{"compound": "BeCo2O3", "space_group": "Imm2", "system": "-3% biaxial strain in the (001) plane", "method": "SevenNet-l3i5 (machine-learned potential)", "volume per atom [Å^3/atom]": 10.3}
{"compound": "monoclinic ordered In₀.₄Ga₀.₆P₀.₄As₀.₆", "space_group": "Cm", "method": "DFT (PBE)", "calculated smallest direct gap [eV]": 0.597}
{"compound": "tetragonal ordered Al₀.₇₅In₀.₂₅", "space_group": "I4/mmm", "system": "(001) biaxial strain, ε∥ = +2%, ε⊥ = 0", "method": "DFT-LDA", "lowest optical phonon frequency at Γ (imaginary shown as negative) [cm^-1]": 110.8}
{"compound": "tetragonal ordered Hf₀.₂₅Zr₀.₇₅O₂", "space_group": "P4̄m2", "system": "(001)-plane biaxial strain: -1.5%", "method": "DFT (PBE)", "strain energy Es [meV/atom]": 9.087, "⟨σ∥⟩ (tension positive) [GPa]": -8.404}
{"compound": "L12 ScIr₃", "method": "DFT (r2SCAN)", "volume per atom [Å^3/atom]": 15.1}
{"compound": "cubic ordered Mg₀.₇₅Cd₀.₂₅", "space_group": "Pm3̄m", "system": "+2.4% strain along the [001] axis, no transverse cell relaxation", "method": "PBEsol+SOC", "calculated electronic band gap [eV]": 0.00}
{"compound": "MgCd2ZnS4", "space_group": "Pm", "system": "-1.2% biaxial strain in the (001) plane", "method": "DFT (PBEsol)", "unit-cell parameter a [Å]": 6.464, "b lattice parameter [Å]": 3.950, "length of lattice vector c [Å]": 7.045, "crystallographic density Dx [g cm⁻³]": 4.087, "avg. NN distance rNN [Å]": 2.397, "min. Cd–1NN distance [Å]": 2.484}
{"compound": "MgSiN2", "space_group": "R3m", "method": "HSE06@PBE", "calculated electronic band gap [eV]": 2.79, "experimental value": "MgSiN2 (wurtzite-type superstructure, orthorhombic, Pna21): band gap = 5.6 eV (powder, X-ray absorption and emission spectroscopy)"}
{"compound": "hexagonal ordered Ni₂Ge₀.₅Si₀.₅", "space_group": "P6̄m2", "system": "at 2.5 GPa", "method": "DFT (r2SCAN)", "electronic DOS in a window of about ±0.2 eV centered on the Fermi energy [states/eV per atom]": 0.547}
{"compound": "trigonal CoIr₂", "space_group": "P3̄m1", "system": "(0001)-plane biaxial strain: +3%", "method": "DFT-LDA", "magnetic moment per atom [Bohr magnetons per atom]": 0.48}
{"compound": "PdAu", "space_group": "Pm-3m", "method": "DFT (PBEsol)", "crystallographic density Dx [g cm⁻³]": 15.96, "avg. NN distance rNN [Å]": 2.737, "unit-cell parameter a [Å]": 3.160, "Au-site bond length averaged over the 8 nearest neighbours [Å]": 2.737}
{"compound": "orthorhombic ordered Rb₀.₅Li₀.₅TaO₃", "space_group": "Amm2", "system": "(001)-plane biaxial strain: -1%", "method": "revPBE", "hole eff. mass (directional harmonic avg.) [mₑ]": 1.642, "strain energy Es [meV/atom]": 2.749, "⟨σ∥⟩ (tension positive) [GPa]": -3.366}